{"formula": "PbI2", "sg": "P3m1", "case": "sheet, 2 layers", "experiment": "PbI2 (R-3m): band gap 2.8 eV (film, 2 layers, scanning tunnelling spectroscopy)", "xc": "r2SCAN meta-GGA", "computed band gap [eV]": 2.86}
{"formula": "LaAuSTe", "sg": "Pbcm", "case": "I substituting for S, 1 in 8", "xc": "TM", "remark": "doubtful: it includes the strain energy of another functional's geometry", "substitution energy [eV]": 1.41}
{"formula": "RuIrO4", "sg": "Cmmm", "xc": "DFT-LDA", "density of states within about 0.2 eV of the Fermi level [states/eV per atom]": 0.470}
{"formula": "orthorhombic InGa2AlSb4", "sg": "#38", "case": "neutral antisite Sb on the In sublattice (Sb_In), 32 atoms per supercell, pure elements as reference", "xc": "r2SCAN+SOC", "remark": "doubtful: it includes the strain energy of another functional's geometry", "formation energy [eV]": 1.96}
{"formula": "monoclinic In3GaS4", "sg": "#6", "case": "Se incorporated on the S sublattice (Se_S) (site 4 of 4), 1-in-16 replacement", "xc": "DD-RSH-CAM", "computed widest gap near the Fermi level [eV]": 2.844, "computed gap between filled and empty levels [eV]": 2.844}
{"formula": "rhombohedral Ge2SeTe", "sg": "#160", "case": "neutral Te vacancy (V_Te), 28 atoms per supercell, pure elements as reference", "xc": "PET-MAD-S 1.6 (machine-learned potential)", "remark": "doubtful: it includes the strain energy of another functional's geometry", "formation energy [eV]": 2.36}
{"formula": "CrMn2Si", "sg": "P4/mmm", "case": "neutral Cr vacancy, 32-atom cell", "xc": "DFT (PBEsol)", "density of states within about 0.4 eV of the Fermi level [states/eV per atom]": 0.904, "spin polarisation near the Fermi level [%]": -18.52, "net spin moment of the cell [μB]": 3.376, "largest spin moment on one atom [μB]": 0.490}
{"formula": "monoclinic CoCuAl(100) surface", "sg": "#11", "case": "film 7.7 angstroms in thickness", "xc": "DFT (PBEsol)", "work function [eV]": 4.49}
{"formula": "tetragonal RuIr6Ga", "sg": "#123", "case": "neutral Ru vacancy (V_Ru), simulation box of 32 atoms", "xc": "MS1", "density of states within about 0.4 eV of the Fermi level [states/eV per atom]": 0.818}
{"formula": "YSeF", "sg": "P4/nmm", "case": "(101) surface, 10.1 Å film", "xc": "HSE06 hybrid DFT", "mean distance to the nearest neighbour [Å]": 2.437, "distance between the film's outermost nuclei [Å]": 12.30, "shortest distance between two atoms [Å]": 2.194}
{"formula": "Pd5Zn2Si", "sg": "Pbam", "case": "Cu substituting for Zn, 1 in 8", "xc": "DFT (PBEsol)", "substitution energy [eV]": 0.89}
{"formula": "orthorhombic CsPbCl3", "sg": "Pnma", "xc": "DFT (PBEsol)", "computed widest gap near the Fermi level [eV]": 2.266, "computed gap between filled and empty levels [eV]": 2.266}
{"formula": "ZrWN2", "sg": "P-6", "xc": "DFT (PBEsol)", "density of states within about 0.4 eV of the Fermi level [states/eV per atom]": 0.166}
{"formula": "Cd2Zn2SSe3", "sg": "R3m", "case": "As substituting for Se (next to 4 Zn), 1 in 12", "xc": "HSE06 hybrid DFT", "remark": "doubtful", "net spin moment of the cell [μB]": 0.000, "largest spin moment on one atom [μB]": 0.000}
{"formula": "rock-salt lead sulphide", "case": "Sb incorporated on the S sublattice (Sb_S), 6.25% Sb substitution", "experiment": "undoped PbS (Fm-3m): band gap 0.42 eV (300 K)", "xc": "HSE06 hybrid DFT", "computed widest gap near the Fermi level [eV]": 0.345, "computed gap between filled and empty levels [eV]": 0.000}
{"formula": "tetragonal MnCu4ZnAl2", "sg": "#123", "case": "neutral Mn vacancy (V_Mn), simulation box of 32 atoms", "xc": "DFT (PBEsol)", "density of states within about 0.4 eV of the Fermi level [states/eV per atom]": 0.377, "spin polarisation near the Fermi level [%]": -21.84, "net spin moment of the cell [μB]": 9.028, "largest spin moment on one atom [μB]": 3.083}
{"formula": "trigonal LaYCN2O2", "sg": "#156", "case": "neutral La vacancy (V_La), 28 atoms per supercell, pure elements as reference", "xc": "DFT-LDA", "remark": "doubtful: it includes the strain energy of another functional's geometry", "formation energy [eV]": 12.91}
{"formula": "tetragonal Ti2Co(110) surface", "sg": "#139", "case": "film 10.4 angstroms in thickness", "xc": "DFT (PBEsol)", "density of states within about 0.2 eV of the Fermi level [states/eV per atom]": 1.141, "spin polarisation near the Fermi level [%]": 1.22, "largest spin moment on one atom [μB]": 0.111}
{"formula": "MnFe9Co2", "sg": "P4/mmm", "case": "Cu substituting for Fe (site 4 of 4), 1 in 18", "xc": "DFT (PBEsol)", "density of states within about 0.4 eV of the Fermi level [states/eV per atom]": 1.007, "spin polarisation near the Fermi level [%]": 12.64, "net spin moment of the cell [μB]": 47.81, "largest spin moment on one atom [μB]": 2.564}
{"formula": "tetragonal Mg4RhCu3", "sg": "#123", "case": "Au incorporated on the Rh sublattice (Au_Rh), 1-in-4 replacement", "xc": "MS-PBEl", "remark": "doubtful: it includes the strain energy of another functional's geometry", "substitution energy [eV]": -0.45}
{"formula": "Mn2Ni5Ge", "sg": "Pbam", "xc": "DFT (PBEsol)", "density of states within about 0.4 eV of the Fermi level [states/eV per atom]": 0.604, "spin polarisation near the Fermi level [%]": -15.65, "largest spin moment on one atom [μB]": 3.318}
{"formula": "Zr5CSb3", "sg": "P63/mcm", "case": "neutral Zr vacancy (17-fold site), 36-atom cell", "xc": "DFT-LDA", "density of states within about 0.4 eV of the Fermi level [states/eV per atom]": 0.499}
{"formula": "orthorhombic VWRhPt", "sg": "#47", "case": "Ta incorporated on the W sublattice (Ta_W), 1-in-8 replacement", "xc": "DFT (PBEsol)", "density of states within about 0.4 eV of the Fermi level [states/eV per atom]": 0.654}
{"formula": "rhombohedral Tl2HgGeBr6", "sg": "#146", "case": "Pt incorporated on the Tl sublattice (Pt_Tl) (site 1 of 2), 1-in-6 replacement", "xc": "DFT (PBEsol)", "mean distance from the doped site to its 6 nearest neighbours [Å]": 2.564, "change in volume per atom [%]": 6.591}
{"formula": "monoclinic Co4SiGe3", "sg": "#8", "xc": "r2SCAN meta-GGA", "volume [Å³/atom]": 12.5}
{"formula": "tetragonal YAu2(001) surface", "sg": "#139", "case": "film 4.5 angstroms in thickness", "xc": "PET-MAD-S 1.6 (machine-learned potential)", "surface energy [J/m2]": 1.15}
{"formula": "tetragonal GdRu4Sn6(100) surface", "sg": "#121", "case": "film 10.2 angstroms in thickness", "xc": "HSE06 hybrid DFT", "computed band gap [eV]": 0.00}
{"formula": "CdPbAsP", "sg": "Cc", "xc": "PET-OMat-S (machine-learned potential)", "volume [Å³/atom]": 29.5}
{"formula": "orthorhombic HfZr2N", "sg": "#71", "xc": "DFT (PBEsol)", "bulk modulus [GPa]": 146}
{"formula": "orthorhombic SrSnZnSb2", "sg": "#36", "xc": "r2SCAN meta-GGA", "volume [Å³/atom]": 29.9}
{"formula": "orthorhombic Nb4VRu3", "sg": "#65", "xc": "PET-OMat-S (machine-learned potential)", "volume [Å³/atom]": 16.0}
{"formula": "monoclinic Ta2SnO6", "sg": "#12", "xc": "HSE06 hybrid DFT", "formation energy [eV/atom]": -2.50}